First-principles data

[r2SCAN] GeP2 (Pa-3): cell volume per atom = 17.7 Å3/atom
[r2SCAN] Mn2Ge (P-62m): cell volume per atom = 14.1 Å3/atom
[MACE-MPA-0 (machine-learned potential)] Hf2ZrTiIr8Zn4 (Imm2): cell volume per atom = 15.3 Å3/atom
[Stillinger-Weber (force field)] ZnHg2Te3 (Cmc21): cell volume per atom = 31.8 Å3/atom
[r2SCAN] ZnTiF6 (R-3): cell volume per atom = 12.9 Å3/atom
[Stillinger-Weber (force field)] CdHg4STe4 (Imm2): cell volume per atom = 31.8 Å3/atom
[r2SCAN+D3(BJ)] In2Se5 (Cc): cell volume per atom = 27.8 Å3/atom
[PET-OMAD-S+D3(BJ) (machine-learned potential)] ZnIn2S4 (P63mc): cell volume per atom = 21.7 Å3/atom; vs lab value: volume 22.63 Å³/atom (diffraction)
[r2SCAN+D3(BJ)-ATM] InSbSe3 (P3m1): cell volume per atom = 26.6 Å3/atom
[AM05] CsRbI2Cl12 (R-3m): cell volume per atom = 32.8 Å3/atom
[MACE-MPA-0 (machine-learned potential)] YIr2O6 (P-31m) (remark: not the ground state): cell volume per atom = 12.7 Å3/atom
[PET-OMat-S (machine-learned potential)] Ti2MnRh2AuAlGa (I212121): cell volume per atom = 14.5 Å3/atom
[SevenNet-l3i5 (machine-learned potential)] Pd4Ag3 (Immm): cell volume per atom = 16.4 Å3/atom
[HSE06+D3] Cd4IBr7 (Pm): cell volume per atom = 31.0 Å3/atom
[TM] K2AgAuSeS (Cm): cell volume per atom = 25.2 Å3/atom
[PBEsol] BaCaZnP2 (Cmc21): cell volume per atom = 24.0 Å3/atom